compound; space group; system; method; remark; result; measured
PdCo2Ni2Si10; R3m; at 3 GPa; DFT-HSE06; -; calculated E_gap 0.00 eV; -
RhPt₈; I4/mmm; -1.5% uniaxial deformation along [001]; DFT-r2SCAN; -; mean atomic volume 15.1 Å³/atom; -
In6GaAlN8; P3m1; +2.4% biaxial strain in the (0001) plane; rSCAN; -; harmonic average of the effective mass of holes over crystal directions 0.247 m_0; -
Ca2Zn4S5Te; P3; -; evGW0@r²SCAN; -; calculated direct gap Eg,dir 3.554 eV; -
Zr₂Si; I4/mcm; +1.5% uniaxial deformation along [001]; LAK; -; density of states within about 0.2 eV of the Fermi energy 0.473 states/eV per atom; -
Ta2B; I4/mcm; -; vdW-DF3-opt2; -; density of states within about 0.2 eV of the Fermi energy 0.465 states/eV per atom; -
BNH5F; Cmc21; -; rev-vdW-DF2; -; median of the energy distribution of optical transitions 12.46 eV; -
double perovskite Ba₂CaReO₆; I4/m; -; DFT-PBEsol; doubtful: the cell's symmetry or starting geometry may have kept it from a lower structure; mean atomic volume 14.4 Å³/atom; volume = 14.56 Å³/atom (diffraction)
Al₃N₂Sb; Immm; -; DFT-PBEsol; -; mean atomic volume 14.4 Å³/atom; -
ordered PbSe₀.₅S₁.₅; Pma2; -; DFT-PBEsol; -; ΔE relative to the Fmm2 configuration -0.537 meV atom⁻¹; -
ordered Ba₀.₅Sr₀.₅O; P-6m2; -; PET-MAD-S 1.6 (machine-learned potential); -; mean atomic volume 18.7 Å³/atom; -
LaNiCoSn₂; P4/nmm; -; r²SCAN+rVV10; -; "density of states within about 0.2 eV of the Fermi energy 0.687 states/eV per atom; spin polarisation of the electronic states near the Fermi level -15.90 %; largest local spin magnetic moment μ_spin 1.236 μB"; -
SnPt₂SSe₅; P3m1; under biaxial strain of +1% in the (0001) plane; TM; -; density of states within about 0.2 eV of the Fermi energy 0.114 states/eV per atom; -
C₃H₅AuFN; P2₁/m; -; r²SCAN+D3(BJ); doubtful; harmonic average of the effective mass of holes over crystal directions 2.138 m_0; -
Au₂SiSe₂S; Cmc2₁; -; DFT-HSE06; doubtful: it relaxed to a cell whose proportions differ from the given one's by over 8%; ΔHf -0.33 eV per atom; -
C26H8Br2F14N2O4; P-1; at 2 GPa; mBEEF; -; calculated direct gap Eg,dir 1.990 eV; -